| formula | symmetry | case | lab value | functional | mean atomic volume [A^3/atom] |
|---|---|---|---|---|---|
| C$_{12}$H$_{12}$N$_2$Te$_2$ | P-1, #2 | - | volume = 11.63 Å³/atom (93 K, diffraction) | rVV10 | 11 |
| Ni$_4$SiGe | Pmn2$_1$, #31 | - | - | SevenNet-0 (machine-learned potential) | 11 |
| Ta$_2$Sn$_3$S$_6$Se$_4$ | P3m1, #156 | under an applied pressure of 1.5 GPa | - | r2SCAN+rVV10 | 22 |
| ScAgSnS$_4$ | Imma, #74 | - | - | HSE06 | 22 |
| Sc$_4$ZrO | C2/c, #15 | uniaxial strain ∥ [100]: +3% | - | SevenNet-0 (machine-learned potential) | 19 |
| chalcopyrite CuGaTe2 | I-42d | - | - | PET-OMat-S (machine-learned potential) | 28 |
| Zr$_2$Te | Cmcm, #63 | (010) in-plane biaxial strain of +1.5% | - | PBEsol | 22 |
| C4H4N8O2 | P21/c | at 6 GPa | C4H4N8O2 (P21/c) at ambient pressure: volume = 10.03 Å³/atom (153 K, diffraction) | HSE06+D3(BJ) | 8 |
| In$_2$Y$_2$B$_3$N$_7$ | Imm2, #44 | - | - | PBEsol | 11 |
| Pd6Si | P4/mmm | - | - | r2SCAN+SOC | 15 |
| HgZn$_2$Cd$_2$STe$_4$ | P1, #1 | ordered P1 structure with 50% unlike-atom pairs | - | r2SCAN | 30 |
| Mg$_4$CuGa | I422, #97 | under an applied pressure of 8 GPa | - | mBEEF | 17 |
| Hf$_2$Pd$_3$Si$_4$ | P-3m1, #164 | - | - | PBEsol | 18 |
| FePt2Ga | I4/mmm | +2% uniaxial strain along [001] | - | WC | 14 |
| Hg$_3$BiI$_3$ | Pm, #6 | uniaxial strain ∥ [010]: -1.5% | - | WC | 39 |
| SrGe$_3$Te$_4$ | Pm, #6 | - | - | HSE06 | 30 |
| GaIn$_3$AlN$_5$ | R3m, #160 | uniaxial strain ∥ [11-20]: -2.25% | - | PET-OMAD-S (machine-learned potential) | 14 |
| NbSTe | Cm, #8 | under an applied pressure of 6 GPa | - | r2SCAN+rVV10 | 21 |
| Cs$_3$Au$_2$I | C2/c, #15 | - | - | HSE06 | 55 |
| InGaB$_2$As$_4$ | P1, #1 | - | - | MACE-MPA-0 (machine-learned potential) | 20 |
| CoPt$_2$NiAl$_4$ | Cmmm, #65 | - | - | r2SCAN | 13 |
| Ga$_3$Al$_4$P$_6$As | R3m, #160 | (0001) in-plane biaxial strain of +2.4% | - | MACE-MPA-0 (machine-learned potential) | 22 |
| SrAuBi | P6$_3$/mmc, #194 | - | volume = 28.80 Å³/atom (diffraction) | r2SCAN | 30 |
| Cu$_2$CdHfSe$_4$ | I-42m, #121 | - | - | r2SCAN | 24 |
| KAgHgS$_2$ | C2/m, #12 | - | - | HSE06 | 28 |
| PtCu$_3$ | Pm-3m, #221 | (110) in-plane biaxial strain of -2% | - | PET-MAD-S 1.6 (machine-learned potential) | 12 |
| La$_2$Mn$_2$O$_5$ | Pbam, #55 | - | - | PBEsol | 12 |
| TaSe2 | Fmm2 | -2% biaxial strain in the (010) plane | unstrained TaSe2 (P63/mmc): volume = 21.67 Å³/atom (diffraction) | r2SCAN+D3(BJ) | 22 |
| Sc$_2$Se$_2$Te | Immm, #71 | (001) in-plane biaxial strain of +0.5% | - | LDA | 25 |
| KScRu$_2$O$_6$ | P4/mmm, #123 | under an applied pressure of 12 GPa | - | r2SCAN | 11 |
| CuCr$_4$AlSe$_8$ | F-43m, #216 | - | - | PBEsol | 20 |
| W$_2$Si | P-31m, #162 | - | - | r2SCAN | 18 |